Simulation summary

Task: estimate the rigid-ion Morse (force field) result for rock-salt SrO (pressurized to 8 GPa).
Answer: volume 16 Å³/atom
Measurements on SrO (Fm-3m) at ambient pressure find a volume of 14.99 Å³/atom (diffraction).

Q: What does DFT-LDA give for rock-salt SnSe (#225)?
A: The volume is 26 Å³/atom.
In experiments on it, the volume is 27.27 Å³/atom (diffraction).